LDA predicts that tetragonal B1 N1 O4 (space group I-4) has an atomic volume of 7.7 Å³ per atom.

GGA-PBEsol gives Ag4BrCl3 (space group Pm-3m) a shear modulus (VRH average) of 8.64 GPa, a Young's modulus E in the Hill approximation of 24.65 GPa, a highest Γ-point phonon frequency of the simulation cell of 173.2 cm-1, a ΔH_mix relative to AgCl (Fm-3m) and AgBr (Fm-3m) of 4.569 meV atom⁻¹, a ν_VRH of 0.426 and a longitudinal wave velocity of the polycrystalline aggregate of 3.311 km/s.

GGA-PBEsol predicts that cubic B1 Ga3 P4 (space group P-43m) has a compression modulus of 99 GPa.

GGA-PBEsol predicts that hexagonal Au1 Ba1 Sb1 (space group P63/mmc) has a lattice parameter a of 4.745 Å, a unit cell dimension c of 9.228 Å, a mass density of 8.418 g cm⁻³ and a nearest-neighbor distance averaged over all atoms of 3.020 Å. In the lab, Au1 Ba1 Sb1 (P63/mmc) shows a = 4.75, c = 9.327 Å (synchrotron powder X-ray diffraction).

GGA-PBEsol gives CrW (space group Pm-3m) a compression modulus of 305 GPa.

r²SCAN+D3(BJ) predicts that hexagonal ZnS has a calculated direct band gap of 2.891 eV. Experiment gives ZnS (P63mc) a band gap of 3.91 eV (2H, 2 K, gap at Gamma).

MEAM (force field) predicts that B2 PdCu (space group Pm-3m) (+2% uniaxial deformation along [110], cell otherwise fixed) has a total energy per atom referenced to zero strain of 3.805 meV atom⁻¹ and a uniaxial tensile stress (negative in compression) of 4.673 GPa.

GGA-PBE predicts that Se1 Zn1 (0.5 GPa) has a hole effective mass (harmonic mean over directions) of 0.220 mₑ. In the lab, Se1 Zn1 (F-43m) at ambient pressure shows a hole mass of 0.6 m_e (density-of-states).